Simulation summary

Crystal	Symmetry	Case	experiment	Theory	Remark	Result
C5H10N2O6	P21	-	-	rVV10	-	lowest optical phonon at the zone centre (negative if imaginary) 61.77 cm⁻¹
3R-S2W	R3m, No. 160	shear strain of +4.5% between the [1-100] and [11-20] directions	S2W (single layer, P63/mmc): hole mass 0.4 m_e (monolayer, film, 110 K, ARPES); unstrained S2W (3R, R3m): smallest direct gap 2.06 eV (77 K, A exciton transition energy, exciton binding not added)	HSE06+D3	-	calculated smallest direct gap 2.410 eV; hole mass (harmonic mean over directions) 0.651 m_e; energy relative to the unstrained cell 11.53 meV/atom; shear stress 4.641 GPa
CCo6Hf2	Fm-3m, No. 225	-	-	LDA	-	magnetic moment 0.14 μB per atom
Mo6NbTa5	Immm, No. 71	shear strain of +1.8% between the [001] and [010] directions	-	PBEsol	-	density of states within about 0.4 eV of the Fermi level 0.711 states/eV per atom; energy relative to the unstrained cell 1.220 meV/atom; shear stress 1.293 GPa
Ti2Pt2InSb	I-42d	-	-	MACE-MPA-0 (machine-learned potential)	-	elastic constant C44 53.90 GPa; Poisson's ratio (Hill average) 0.331; longitudinal speed of sound in a polycrystal 4.359 km/s; transverse speed of sound in a polycrystal 2.190 km/s; elastic Debye temperature 268.8 K
C2Mg	P42/mnm, No. 136	biaxial ε_∥ = -0.8%, (001) plane	-	MGGAC	-	calculated smallest direct gap 3.553 eV
CaNaP	F-43m, No. 216	-	-	r2SCAN	-	onset of strong absorption (10 per μm) 2.566 eV; reflectance at 589 nm 22.80 %; refractive index at 589 nm 2.828; extinction coefficient at 589 nm 0.002; refractive index at 193 nm 1.093; extinction coefficient at 193 nm 1.680
As5Ga5In2Sb2	R3m, No. 160	pressure: 1 GPa	-	PBEsol	-	volume 25.5 Å³ per atom
beta-Al2TiO5	Cmcm	-	Young's modulus 17 GPa (ceramic), Poisson's ratio 0.3 (300 to 1260 K, mean over range, likely microcracked ceramic)	MACE-MPA-0 (machine-learned potential)	-	shear modulus (Hill average) 92.81 GPa; Young's modulus (Hill average) 237.1 GPa; Poisson's ratio (Hill average) 0.277; longitudinal speed of sound in a polycrystal 9.148 km/s; transverse speed of sound in a polycrystal 5.078 km/s; elastic Debye temperature 769.3 K
Al4In2P5Sb	P3m1, No. 156	-	-	N12-SX	-	calculated band gap 1.05 eV
IrO4Sr2	I4/mmm, No. 139	-	-	LAK	-	density of states within about 0.2 eV of the Fermi level 0.513 states/eV per atom
V2Bi5O12	C2/m	no spin	-	r2SCAN	-	lattice constant a 12.60 Å; lattice constant b 5.925 Å; lattice constant c 7.467 Å; density 8.337 g/cm³; mean distance to the nearest neighbour 2.100 Å
SnSe	-	sheet, +6% biaxial strain in its plane	-	LDA	without LO-TO splitting	highest zone-center phonon 213 cm⁻¹
Au4HfMg3	P4/mmm, No. 123	-	-	MACE-MPA-0 (machine-learned potential)	-	bulk modulus 83 GPa
Hf5Zr3N8	P2/m	-	-	r2SCAN	-	shortest distance from Hf to its first shell of neighbours 2.229 Å; longest distance from Hf to its first shell of neighbours 2.271 Å
Ta5V3	P4/mmm, No. 123	biaxial ε_∥ = +2%, (001) plane	-	r2SCAN	-	density of states within about 0.2 eV of the Fermi level 1.593 states/eV per atom; mean in-plane stress, positive in tension 4.352 GPa
Mg3NiO4	Cmmm, No. 65	-	-	r2SCAN	-	hole mass (harmonic mean over directions) 2.417 m_e; shear modulus (Hill average) 127.7 GPa; Young's modulus (Hill average) 309.3 GPa; largest spin moment on one atom 1.673 μB; Poisson's ratio (Hill average) 0.211; longitudinal speed of sound in a polycrystal 8.895 km/s
AlB2InP4	I-42m, No. 121	-	-	MACE-MPA-0 (machine-learned potential)	-	volume 16.8 Å³ per atom
LiAs3O8	C2/m	+1.5% biaxial strain in the (001) plane	-	DD-r2SCANH	-	calculated band gap 4.14 eV
CoNi3Si8	Cmmm, No. 65	-	-	LAK	-	calculated band gap 0.00 eV
CdMgPd2Sr	I-4m2, No. 119	-	-	LDA (VWN)	-	density of states within about 0.2 eV of the Fermi level 0.381 states/eV per atom
BaMn2PSb	I4mm, No. 107	spins antiparallel between neighbouring (100) planes	-	PBEsol	-	density 6.077 g/cm³; mean distance to the nearest neighbour 2.595 Å
hcp Cd	P63/mmc	-	volume 21.59 Å³/atom (diffraction)	r2SCAN	doubtful: the k-mesh, or the interpolation on it, may be too coarse	volume 21.9 Å³ per atom
HfLa2O6Sr	R-3, No. 148	-	-	LAK	doubtful: it includes the strain energy of another functional's geometry	formation energy -3.69 eV per atom